Simulation summary

Task: estimate the MACE-MPA-0 (machine-learned potential) result for tetragonal PbRuO2S [No. 123].
Answer: B0 99 GPa

Task: estimate the PBEsol result for diamond-cubic Ge.
Answer: B0 67 GPa
Experiment gives it a bulk modulus of 75 GPa (diamond, single crystal, adiabatic).

Q: What does PET-OMat-S (machine-learned potential) give for trigonal Ti2NbN3 [No. 164]?
A: The B0 is 270 GPa.

Q: What does r²SCAN give for Ta [Im-3m]?
A: The B0 is 203 GPa.
In experiments on it, the bulk modulus is 196 GPa (298 K).

Task: estimate the SevenNet-l3i5 (machine-learned potential) result for orthorhombic MnCoPd3Fe3 [No. 25].
Answer: B0 166 GPa

Task: estimate the MACE-MPA-0 (machine-learned potential) result for orthorhombic PtAgCuAl [No. 47].
Answer: B0 151 GPa

Q: What does SevenNet-0 (machine-learned potential) give for orthorhombic CuZn3O4 [No. 44] (remark: doubtful: it relaxed to a cell whose proportions differ from the given one's by over 8%)?
A: The B0 is 113 GPa.

Q: What does PBEsol give for orthorhombic KC [No. 71]?
A: The B0 is 22 GPa.

Q: What does PET-OMat-S (machine-learned potential) give for tetragonal IrCuNiAl3 [No. 99]?
A: The B0 is 160 GPa.

Q: What does PET-OMat-S (machine-learned potential) give for cubic HfAg3 [No. 221] (on the lattice of HfRh3)?
A: The B0 is 302 GPa.

Task: estimate the MACE-MPA-0 (machine-learned potential) result for rhombohedral GdTlSeTe [No. 160].
Answer: B0 30 GPa

Task: estimate the PET-OMat-S (machine-learned potential) result for L12 Cu3Au [No. 221] (on the lattice of Co3Au).
Answer: B0 189 GPa
In experiments on unstrained Cu3Au (Pm-3m), the bulk modulus is 152 GPa.

Q: What does SevenNet-l3i5 (machine-learned potential) give for tetragonal MnCoPd3Ni3 [No. 115]?
A: The B0 is 178 GPa.

Q: What does MACE-MPA-0 (machine-learned potential) give for Pb2CGe [P-4m2]?
A: The B0 is 55 GPa.

Task: estimate the PET-OMAD-S+D3(BJ) (machine-learned potential) result for Cd2ZnS3 [Imm2].
Answer: B0 70 GPa

Task: estimate the PET-MAD-S 1.6 (machine-learned potential) result for omeiite (OsAs2).
Answer: B0 162 GPa